C2H6ClN5O4 (P-1): calculated and measured properties

Volume. Calculations give 9.4 Å³/atom with r2SCAN+rVV10. Experiment gives 9.80 Å³/atom (150 K, diffraction).